evGW0@r²SCAN run on SiGe5O12 in Cm finished: computed energy band gap = 7.04 eV
HSE run on Cs2InCrBr6 in Fm-3m (remark: not the ground state) finished: computed energy band gap = 1.66 eV
HSE run on SnZrSe3Te in Pm finished: computed energy band gap = 0.00 eV
HSE06+D3 run on TiSeS4 in P2/m finished: computed energy band gap = 1.01 eV
r²SCAN+D3(BJ) run on Li4H16Sb3PC4O12 in P1 finished: computed energy band gap = 3.95 eV
HSE06+D3(BJ) run on C31H19N3 in Cc finished: computed energy band gap = 3.15 eV
evGW0@r²SCAN run on WTeO6 in P-3 finished: computed energy band gap = 3.16 eV
GGA-PBEsol run on ZnSc2SnO6 in R3 finished: computed energy band gap = 3.00 eV
HSE run on MoTiGaC in P-3m1, cell parameters taken from MoCrGaC finished: computed energy band gap = 0.00 eV
GGA-PBEsol run on Cd2SnSiAs4 in Aem2 finished: computed energy band gap = 0.00 eV
DD-RSH-CAM run on CsCuF6 in R-3 (remark: doubtful: the cell may not be fully relaxed) finished: computed energy band gap = 6.09 eV
GGA-PBEsol run on B19 MoPt, uniaxial [100] strain of +1%, laterally clamped finished: computed energy band gap = 0.00 eV
HSE run on SrPbSn2O6 in I-42m, (100) biaxial strain, ε = -1.5% finished: computed energy band gap = 3.14 eV
GGA-PBEsol run on NiAgAl4 in P3m1 finished: computed energy band gap = 0.00 eV
HSE12s run on BaAg2SnSe2Te2 in Fmm2 finished: computed energy band gap = 0.89 eV
GW (G0W0 from PBE) run on RuPt in P4/mmm, +1.12% shear strain between [001] and [100] finished: computed energy band gap = 0.00 eV
revTPSS run on WSnPtS6 in P3m1 finished: computed energy band gap = 0.00 eV
DD-RSH-CAM run on carbon dioxide in Pa-3 finished: computed energy band gap = 12.69 eV
HSE run on Pt2CoPdNi4Si4 in Fmm2 finished: computed energy band gap = 0.00 eV
HISS run on Co3NiAl2 in Cm finished: computed energy band gap = 0.00 eV
HSE06+D3(BJ) run on As in R-3m finished: computed energy band gap = 1.89 eV; vs experiment: As (Cmce): band gap 0.29 eV (quoted from a scanning tunnelling study)
optB88-vdW run on RbInTe in Cmcm, cell parameters taken from KInTe finished: computed energy band gap = 0.00 eV
GLLB-SC run on Cu4I3Cl in P-43m, biaxially strained by -1.5% in the (001) plane, cell otherwise fixed finished: computed energy band gap = 2.43 eV
PBEsol+SOC run on CrGeO4 in P-42_1m finished: computed energy band gap = 0.00 eV